[DFT-HSE06] BaSrTi2O6 (space group Fm-3m): calculated band gap = 3.30 eV; vs experimental value: BaSrTi2O6 (alloy, Pm-3m): band gap = 3.46 eV (film, optical absorption edge)
[PBE+D3(BJ)] SSeZn2(11-20) (space group P3m1), film 7.9 angstroms in thickness: calculated band gap = 2.32 eV
[DFT-PBE] corundum-type diindium trioxide(0001), film 7.3 angstroms in thickness: calculated band gap = 1.68 eV; vs experimental value: bulk In2O3 (corundum type, R-3c): band gap = 3.0 eV (approximate)
[DFT-PBE] Fe2P-type Pt2Ge (space group P-62m), (10-10) surface, 11.7 Å film: calculated band gap = 0.00 eV
[DFT-HSE06] CdHgSTe (space group P3m1): calculated band gap = 0.28 eV
[PBE0@PBE] CdZn3S2Se2 (space group P3m1): calculated band gap = 2.37 eV
[PBE0@PBE] MoSeS (space group Pm): calculated band gap = 1.90 eV; vs experimental value: MoSeS (P3m1): optical gap = 1.68 eV (film, 1 layer, photoluminescence)
[DFT-PBEsol] NiSeTe(11-20) (space group P3m1), film 7.4 angstroms in thickness: calculated band gap = 0.00 eV
[DFT (LDA)] beta-NaFeO2-type zinc germanium dinitride(100), film 10.9 angstroms in thickness: calculated band gap = 1.15 eV; vs experimental value: bulk ZnGeN2 (Pna21): band gap = 3.2 eV
[LDA (VWN)] WMo (space group Cmmm), (010) surface, 6.7 Å film: calculated band gap = 0.00 eV
[DFT-r2SCAN] C2K2Pt(11-20) (space group P-3m1), film 7.6 angstroms in thickness: calculated band gap = 0.43 eV
[DFT (LDA)] Ge4SSe2Te, 2D form: calculated band gap = 0.82 eV
[DFT (LDA)] CaGaPt(010) (space group Pnma), film 8.8 angstroms in thickness: calculated band gap = 0.00 eV
[DFT-PBE] t-zirconium(IV) oxide(100), film 10.9 angstroms in thickness: calculated band gap = 3.55 eV; vs experimental value: bulk ZrO2 (tetragonal, P42/nmc): band gap = 5.8 eV
[GFN1-xTB (tight binding)] AsB4BiP2 (space group Pmm2): calculated band gap = 1.13 eV
[PBEsol+SOC] In2Te5 (space group I4/m): calculated band gap = 0.74 eV
[rev-vdW-DF2] orthorhombic germanium(II) sulfide (space group Pnma), 2D form, 3-layer-thick film: calculated band gap = 1.33 eV; vs experimental value: GeS (Pnma): band gap = 1.6 eV (nanostructure, 60 layers, absorption edge)
[DFT-PBE] Ba2LaNbO6(010) (space group C2/m), film 12.3 angstroms in thickness: calculated band gap = 2.49 eV
[WC] GeNiPtSi, (010)-oriented film, ~12 Å thick, outermost Pt replaced by Pd: calculated band gap = 0.00 eV
[DFT-PBEsol] NNbTa(11-20) (space group P3m1), film 7.7 angstroms in thickness: calculated band gap = 0.00 eV
[DFT-r2SCAN] IrSbTe (space group Pca21), (100) surface, 9.6 Å film: calculated band gap = 0.22 eV
[PBE0@PBE] AlBN2, (11-20)-oriented film, thickness ≈ 7 Å, indices referred to the ordered cell, In substituted for the outermost Al: calculated band gap = 2.47 eV
[DFT-PBEsol] NiPd(001) (space group C2/m), film 13.0 angstroms in thickness: calculated band gap = 0.00 eV
[DFT-PBE] MoO6W (space group Pmn21): calculated band gap = 1.19 eV
[DFT-PBEsol] Cd3HgTe5Zn(010) (space group Cm), film 6.8 angstroms in thickness: calculated band gap = 1.37 eV
[DFT-HSE06] Ge3S7SeSn (space group P3m1): calculated band gap = 0.72 eV
[DFT (LDA)] α-elemental tantalum(110), film 11.6 angstroms in thickness: calculated band gap = 0.00 eV; vs experimental value: bulk Ta (Im-3m): band gap = 0 eV (a metal, no gap)
[DFT (LDA)] Al2As3In2P (space group Cm): calculated band gap = 0.70 eV
[GW (G0W0@PBEsol)] ZnO (space group F-43m): calculated band gap = 1.74 eV; vs experimental value: band gap = 3.27 eV (zinc blende)
[DFT-HSE06] Bi2Sb4Se9, sheet: calculated band gap = 1.01 eV
[rev-vdW-DF2] MnOF (space group Pnma), sheet, 2 layers: calculated band gap = 0.00 eV
[DFT-PBEsol] CdMgS2 (space group R3m): calculated band gap = 1.83 eV